Calculated properties

Within PBEsol, a (010) film of Sr2PtI (about 9 Å thick (on the ordered crystal's own axes), with Cl for the outermost I) is found to have a computed band gap of 0.00 eV.
Within r2SCAN, Ca_Sr (13-fold site) in Sr4In2N in I41/amd, tetragonal (1 in 16) is found to have a lattice constant a of 5.238 Å, a lattice constant c of 30.37 Å, a mean distance from the doped site to its nearest neighbour of 2.330 Å and a change in volume per atom of -1.021 %.
The (11-20) surface of Zn4SSe2Te in R3m (4.0 Å film) was studied in PBEsol, where its ionization potential equals 5.73 eV.
Na3Li2RuO4 in C2, monoclinic was studied in PBEsol, where its largest spin moment on one atom equals 2.103 μB.
Within HSE06, Ba2Sn3O8 in C2/m, monoclinic is found to have an onset of strong absorption (10 per μm) of 5.311 eV, a reflectance at 589 nm of 8.843 %, a refractive index at 589 nm of 1.846, an extinction coefficient at 589 nm of 0.000, a refractive index at 193 nm of 2.099 and an extinction coefficient at 193 nm of 0.330.
A (0001) slab of Ru2Co in P-3m1, trigonal (18.9 Å film) was studied in PBEsol+DMFT, where its computed band gap equals 0.00 eV.
Within PBEsol, Zn_Al in Sc6Al2CN in I4/mmm, tetragonal (1 in 6) is found to have a substitution energy of 0.65 eV.
Within r2SCAN, In2PAs in Pmn21, orthorhombic is found to have a volume of 27.1 Å³ per atom.
Within LDA+U, BaSrZrMnO6 in F-43m (remark: not the ground state; doubtful) is found to have a mean electron mass of 0.45 electron masses.
Cu4C4N4SeS3 in Cm was studied in PET-OMAD-S (machine-learned potential), where its energy of formation equals 0.18 eV per atom.
Within TASK, a (11-20) slab of CdHg4Se2Te3 in R3m, rhombohedral (4.5 Å film) is found to have an ionization potential of 5.37 eV.
Within M05, tristrontium tungstate in R-3, rhombohedral is found to have a computed widest gap near the Fermi level of 5.796 eV and a computed gap between filled and empty levels of 5.796 eV.
Within PBEsol, Ga_Zn (site 2 of 2) in CdHgZnTe3 in P3m1, trigonal (1 in 8) (remark: doubtful: the moment doesn't fit the electron count, so bands are partly filled on this k-mesh) is found to have a net spin moment of the cell of 0.556 μB and a largest spin moment on one atom of 0.116 μB.
Within r²SCAN-L, PtAuAg10 in Cm, monoclinic (remark: doubtful: it includes the strain energy of another functional's geometry) is found to have an energy of formation of 0.00 eV per atom.
Within PET-OMAD-S (machine-learned potential), ZnIn8 in I4/mmm is found to have a lowest optical phonon at the zone centre (negative if imaginary) of 27.07 cm⁻¹.
Within r2SCAN, a (1 0 0) slab of Ti2PdZn in I4/mmm, tetragonal (5.8 Å film) is found to have a density of states within about 0.2 eV of the Fermi level of 1.232 states/eV per atom.
Within PET-OMat-S (machine-learned potential), V_Al⁰ (site 4 of 8) in Al8PAs5Sb2 in Cm, monoclinic (32-atom cell, from the pure elements) is found to have a defect formation energy of 3.04 eV.
Within PBEsol, a (100)-oriented slab of IrNi4 (about 8 Å thick ({310} on the underlying cubic axes), with Cu for the outermost Ni) is found to have a net moment of 0.45 μB per atom.
V_In⁰ (site 5 of 6) in In3PAs2 in Cm, monoclinic (36-atom cell) was studied in HSE06 (remark: doubtful: the moment doesn't fit the electron count, so bands are partly filled on this k-mesh), where its computed widest gap near the Fermi level equals 0.372 eV, its computed gap between filled and empty levels equals 0.000 eV, its net spin moment of the cell equals 1.5 μB and its largest spin moment on one atom equals 0.293 μB. As measured, undoped In3PAs2 (alloy, F-43m) has a band gap of 0.7 eV (0 K, transmission edge and photoluminescence).
Pt substituting for Pd (next to 2 Au and 10 Pd) in Pd7Au in Fm-3m (1 in 28) was studied in HSE06, where its substitution energy equals 0.03 eV.
Within PBEsol, a two-dimensional (2D) nanosheet of WSTe in P63mc, hexagonal (1 layer) (remark: doubtful) is found to have an ionization potential of 4.40 eV.
A (1 0 0) slab of SrHfPt in P4/nmm, tetragonal (7.0 Å film) was studied in SevenNet-0 (machine-learned potential), where its surface energy equals 0.74 J/m².
A neutral Ag-on-Al antisite in Ag5Al in P4/mmm (24-atom cell, Ag-rich) was studied in PET-OMat-S (machine-learned potential), where its defect formation energy equals -0.09 eV.
Within HSE06, Ag_Mo in wolframite-type magnesium molybdate (1 in 4) is found to have a computed widest gap near the Fermi level of 1.127 eV, a computed gap between filled and empty levels of 0.656 eV, a net spin moment of the cell of 1 μB and a largest spin moment on one atom of 0.541 μB. Measurements on MgMoO4 (C2/m) find an optical gap of 4.97 eV (the energy at which the edge's Urbach tails converge, from 100 to 500 K, by optical absorption, on a single crystal).
Within MS1, the (100) surface of NaAg2Cl3 in I4/mmm (3.9 Å film) is found to have a computed band gap of 2.63 eV.
A (1 0 1) slab of Rh2AgSn2 in P4/mbm, tetragonal (11.4 Å film) was studied in BEEF-vdW (remark: doubtful: it includes the strain energy of another functional's geometry), where its surface energy equals 1.10 J/m².
A (1 0 1) slab of BaPbCl4 in P4/mmm, tetragonal (16.3 Å film) was studied in rSCAN, where its computed smallest direct gap equals 3.903 eV.
Within HSE06, a (0 1 0) slab of LaBiO2Se in P21/m, monoclinic (4.1 Å film) is found to have a computed smallest direct gap of 3.383 eV.
Within MS1, Pb_Al (site 2 of 5) in MgLa2Al7 in P-4m2, tetragonal (1 in 28) (remark: doubtful: it includes the strain energy of another functional's geometry) is found to have a substitution energy of 0.79 eV.
Within r2SCAN, a (100) film of TaVMo (about 8 Å thick (on the ordered crystal's own axes)) is found to have a work function of 3.88 eV.
La2MnIr3 in R-3m was studied in r²SCAN+rVV10, where its density of states within about 0.4 eV of the Fermi level equals 0.639 states/eV per atom, its spin polarisation near the Fermi level equals -7.31 % and its largest spin moment on one atom equals 3.656 μB.
Within MACE-MPA-0 (machine-learned potential), Sr8BiSb3O2 in Amm2, orthorhombic is found to have a shear modulus (Hill average) of 25.95 GPa, a Young's modulus (Hill average) of 64.17 GPa, a highest zone-centre vibration of the computed cell of 349.2 cm⁻¹, an energy of mixing from Sr4Bi2O and Sr4Sb2O in the I4/mmm structure of 2.717 meV/atom, a Poisson's ratio (Hill average) of 0.236 and a longitudinal speed of sound in a polycrystal of 3.892 km/s.